Simulation summary

compound  symmetry  system  theory  remark  result  measured
HfZrPb2O6  P4mm  -  MACE-MPA-0 (machine-learned potential)  -  formation energy -2.65 eV atom⁻¹  -
GeSiO4  Cmmm  -  GGA-PBE  -  V/N 9.0 A^3/atom  -
platinum monogermanide  P213  -  LAK  doubtful: it includes the strain energy of another functional's geometry  formation energy -0.22 eV atom⁻¹  PtGe (Pnma): formation enthalpy = -91 kJ/mol (by direct synthesis calorimetry)
Pb5STe4  I4/mmm  -  PET-MAD-S 1.6 (machine-learned potential)  -  arithmetic mean of the Voigt and Reuss shear moduli 20.24 GPa; polycrystalline Young's modulus (Hill) 51.89 GPa; stiffness matrix element C11 66.52 GPa; stiffness matrix element C12 44.75 GPa; stiffness matrix element C13 7.41 GPa; stiffness matrix element C33 104.4 GPa  -
NbTaC2  R-3m  -  GGA-PBE  -  N(E) within ~0.2 eV of E_F 0.349 states/eV per atom; average Fermi velocity 7.308 10⁵ m/s  -
In2Au2PdSb  P-4m2  -  DFT-LDA  -  N(E) within ~0.2 eV of E_F 0.363 states/eV per atom  -
cubic germanium(II) telluride  -  -  MS2  -  formation energy -0.08 eV atom⁻¹  GeTe (R3m): formation enthalpy = -7.8 kcal/mol (298 K)
diindium trioxide  Pnma  -  PBEsol+D3  -  calculated lowest direct bandgap 0.392 eV  In2O3 (cubic, Ia-3): band gap = 2.8 eV
MnAuKS2  I-4m2  -  GGA-PBEsol  not the ground state; without LO-TO splitting  maximum zone-center phonon frequency (no LO-TO splitting) 264 cm⁻¹  -
TiW2Ta2  Cm  -2.4% uniaxial strain along [001]  PET-OMat-S (machine-learned potential)  -  V/N 16.9 A^3/atom  -
wurtzite ZnO  P63mc  +3% uniaxial strain along [0001]  GW (G0W0 from PBE)  -  calculated lowest direct bandgap 1.907 eV  unstrained ZnO (P63mc): band gap = 3.37 eV (powder, 10 K, photoluminescence)
ZrTi3Si3Ge  Pm  +2.4% biaxial strain in the (001) plane  DFT-LDA  -  calculated band gap 0.00 eV  -
Ga3Ti2Hf3  P63/mcm  -1.6% biaxial strain in the (0001) plane  GGA-PBEsol  -  N(E) within ~0.4 eV of E_F 0.808 states/eV per atom; spin polarization near the Fermi level -3.67 %; maximum local spin moment 0.237 Bohr magnetons; total energy per atom referenced to zero strain 9.260 meV/atom; mean biaxial stress (tension positive) -5.579 GPa  -
tungsten(IV) selenide  P63/mmc  on the lattice of WS2  rVV10  -  arithmetic mean of the Voigt and Reuss shear moduli 68.47 GPa; polycrystalline Young's modulus (Hill) 171.2 GPa; stiffness matrix element C11 265.1 GPa; stiffness matrix element C12 65.22 GPa; stiffness matrix element C13 54.63 GPa  WSe2 (P63/mmc): Young's modulus = 258.6 GPa (monolayer)
Ta2O5  Pmmn  +0.75% biaxial strain in the (001) plane  GGA-PBEsol  -  longest center-to-vertex distance in the Ta coordination polyhedron 2.211 angstrom; strain along the (001) plane normal -0.113 %  -
lead orthostannate  P42/mbc  -1.2% biaxial strain in the (100) plane  GGA-PBE  -  total energy per atom referenced to zero strain 1.200 meV/atom; mean biaxial stress (tension positive) -0.766 GPa  -